DFT results

1. Ag1 Sc1 Se2(001) surface [#19], film thickness 13.1 Å: GGA-PBEsol ionization potential 5.7 eV
2. LaCoO₃ (lanthanum cobaltate) [#62]: r²SCAN volume 11 Å³ per atom [measured: LaCoO3 (Pm-3m): volume 11.15 Å³/atom (diffraction)]
3. perite PbBiO₂Cl(110) surface, film thickness 15.3 Å: LAK (remark: doubtful: it includes the strain energy of another functional's geometry) surface energy 0.5 J/m²
4. Cu1 Ni2 Sn1 [#47]: r²SCAN+rVV10 energy of formation -0.1 eV per atom